{"compound": "Li-Ti-Rh-Pb compound LiTiRhPb", "space_group": "F-43m", "method": "PET-OMAD-S+D3(BJ) (machine-learned potential)", "V/N [Å3/atom]": 15.1}
{"compound": "monoclinic hafnium(IV) oxide", "system": "uniaxial [001] strain of +2%", "method": "mBJ", "calculated direct band gap [eV]": 5.836, "experiment": "unstrained HfO2 (monoclinic, P21/c): smallest direct gap 5.61 eV (powder, 300 K, diffuse reflectance)"}
{"compound": "chromium monogermanide", "space_group": "P213", "system": "+1.5% isotropic strain within the (001) plane", "method": "MACE-MPA-0 (machine-learned potential)", "lowest ω_opt(Γ) (< 0 if imaginary) [cm-1]": 105.0}
{"compound": "ordered Ga0.2Al0.8P", "space_group": "I-4", "system": "-1.6% isotropic strain within the (001) plane", "method": "GGA-PBEsol", "lowest ω_opt(Γ) (< 0 if imaginary) [cm-1]": 131.0, "direction-averaged lattice contribution to the thermal conductivity at room temperature [W/(m·K)]": 36.53, "in-plane (⊥ c) lattice thermal conductivity at room temperature [W/(m·K)]": 36.54, "lattice thermal conductivity in the c direction at room temperature [W/(m·K)]": 36.50, "directionally averaged lattice thermal conductivity at room temperature without isotope scattering [W/(m·K)]": 37.20}
{"compound": "TiWP2", "space_group": "P-3m1", "method": "HISS", "electronic density of states near the Fermi level (within about 0.2 eV) [states/eV per atom]": 0.266, "mean Fermi velocity ⟨v_F⟩ [10⁵ m/s]": 4.731}
{"compound": "InB4PSb2As2", "space_group": "P1", "method": "r2SCAN+rVV10", "formation energy from the elements [eV atom⁻¹]": 0.16}
{"compound": "δ-Sb2Te", "system": "uniaxial [1-100] strain of -1.6%", "method": "vdW-DF", "electronic density of states near the Fermi level (within about 0.2 eV) [states/eV per atom]": 0.074, "energy difference ΔE with respect to the unstrained lattice [meV/atom]": 1.103, "stress along the uniaxial loading direction (positive for tension) [GPa]": -0.609}
{"compound": "Mn-Al compound MnAl2", "space_group": "P6/mmm", "method": "rSCAN", "remark": "not the ground state", "magnetic moment [μB/atom]": 1.05}